{"compound": "orthorhombic BaSrAu3", "space_group": "Amm2, no. 38", "method": "PET-OMAD-S (machine-learned potential)", "bulk modulus [GPa]": 43}
{"compound": "rhombohedral Ba4SiGe7", "space_group": "R3, no. 146", "method": "r2SCAN", "theoretical band gap [eV]": 0.32}
{"compound": "Rb2MnCl5Br", "space_group": "I4mm", "system": "neutral Mn vacancy, 36-atom cell, from the pure elements", "method": "PBEsol", "formation energy [eV]": 4.94}
{"compound": "orthorhombic Au4InSn2", "space_group": "Pbam, no. 55", "system": "substitutional Pt impurity at the Au site (Pt(Au)) (next to 2 Au, 2 In and 3 Sn), site fraction 1/16", "method": "r2SCAN+D3(BJ)", "remark": "doubtful", "density of states within about 0.4 eV of the Fermi level [states/eV per atom]": 0.293}
{"compound": "hexagonal Y6Ga2Al", "space_group": "P-62m, no. 189", "system": "neutral Al on the Y site (Al(Y)) (11-fold site), 27-site supercell, all Δμ = 0 relative to the elemental phases", "method": "SOGGA", "remark": "doubtful: it includes the strain energy of another functional's geometry", "formation energy [eV]": 0.81}
{"compound": "MoNiP", "space_group": "P-62m", "method": "r2SCAN", "theoretical band gap [eV]": 0.00, "experimental value": "band gap = 0 eV (Fe2P type, a metal, no gap)"}
{"compound": "CsRbHCl", "space_group": "R3m", "system": "(11-20) surface, 6.8 Å film", "method": "PBEsol+D3(BJ)", "surface energy [J/m²]": 0.38}
{"compound": "hexagonal Hf4ZnGeC2", "space_group": "P-6m2, no. 187", "system": "substitutional Sc impurity at the Hf site (Sc(Hf)) (site 2 of 2), site fraction 1/16", "method": "r2SCAN+D3(BJ)", "substitution energy [eV]": 0.22}
{"compound": "tetragonal V2Pd3", "space_group": "I4/mmm, no. 139", "system": "substitutional Pt impurity at the Pd site (Pt(Pd)) (next to 4 Pd and 8 V), site fraction 1/15", "method": "WC", "density of states within about 0.4 eV of the Fermi level [states/eV per atom]": 0.982}
{"compound": "orthorhombic Sc2Se (100)", "space_group": "Pnma, no. 62", "system": "d_slab = 14.4 Å", "method": "vdW-DF3-opt1", "work function [eV]": 3.66}
{"compound": "hexagonal ditungsten trinitride", "method": "r2SCAN+rVV10", "lattice constant a [Å]": 2.889, "lattice constant c [Å]": 15.37, "experimental value": "a = 2.89, c = 15.286 Å"}
{"compound": "AgCu2Al4", "space_group": "R-3m", "system": "Hg substituting for Al (next to 12 Al), 1 in 16", "method": "PBEsol", "density of states within about 0.4 eV of the Fermi level [states/eV per atom]": 0.282}
{"compound": "NbZrTi2As2", "space_group": "Cmcm", "method": "PET-MAD-S 1.6 (machine-learned potential)", "formation energy [eV per atom]": -0.93}
{"compound": "CuSiO3", "space_group": "Pmma", "system": "Mg substituting for Si, 1 in 8", "method": "SCAN+rVV10", "remark": "not the ground state", "theoretical widest gap near the Fermi level [eV]": 0.626, "theoretical gap between filled and empty levels [eV]": 0.270, "experimental value": "undoped CuSiO3 (dehydrated dioptase, R-3): band gap = 3.52 eV (powder, 300 K, UV-VIS reflectance)"}
{"compound": "purple plague (AuAl2)", "system": "substitutional Fe impurity at the Al site (Fe(Al)), site fraction 1/16", "method": "r2SCAN", "lattice constant a [Å]": 6.007, "mean distance from the doped site to its 4 nearest neighbours [Å]": 2.608, "change in volume per atom [%]": -0.222}
{"compound": "trigonal InGaTe2", "space_group": "P-3m1, no. 164", "system": "2D form, N = 3 layers", "method": "MS-B86bl", "remark": "doubtful", "electron affinity [eV]": 4.02}
{"compound": "tetragonal In2GaAlN4", "space_group": "I-4, no. 82", "system": "substitutional Cd impurity at the In site (Cd(In)) (site 1 of 2), dopant: Cd, 12.5%", "method": "r2SCAN", "theoretical widest gap near the Fermi level [eV]": 1.063, "theoretical gap between filled and empty levels [eV]": 0.000}
{"compound": "tetragonal Sr2Zn4GeSi3", "space_group": "P-4m2, no. 115", "system": "neutral Si on the Zn site (Si(Zn)) (site 3 of 3), supercell size: 30 atoms", "method": "HSE06", "density of states within about 0.4 eV of the Fermi level [states/eV per atom]": 0.157}
{"compound": "monoclinic NbWMo2C2", "space_group": "P2_1, no. 4", "method": "r2SCAN", "density of states within about 0.4 eV of the Fermi level [states/eV per atom]": 0.474}
{"compound": "orthorhombic Sc2Co3RhSn2", "space_group": "Fmmm, no. 69", "method": "HSE06", "formation energy [eV per atom]": -0.56}
{"compound": "TiPt7", "space_group": "C2/m", "system": "Nb substituting for Ti, 1 in 4", "method": "HSE06", "density of states within about 0.4 eV of the Fermi level [states/eV per atom]": 0.597}
{"compound": "orthorhombic BaPd2Al5", "space_group": "Immm, no. 71", "system": "neutral Ba-site vacancy (V(Ba)), 32-site supercell, all Δμ = 0 relative to the elemental phases", "method": "MACE-MPA-0 (machine-learned potential)", "formation energy [eV]": 2.97}
{"compound": "KGdS2", "space_group": "R-3m", "system": "(11-20) surface, 4.0 Å film", "method": "r2SCAN", "surface energy [J/m²]": 0.60}
{"compound": "monoclinic Sr2Pt4Si3", "space_group": "C2, no. 5", "system": "neutral Sr on the Pt site (Sr(Pt)) (4-fold site), 36-site supercell, all Δμ = 0 relative to the elemental phases", "method": "SCAN+rVV10", "remark": "doubtful: it includes the strain energy of another functional's geometry", "formation energy [eV]": 2.12}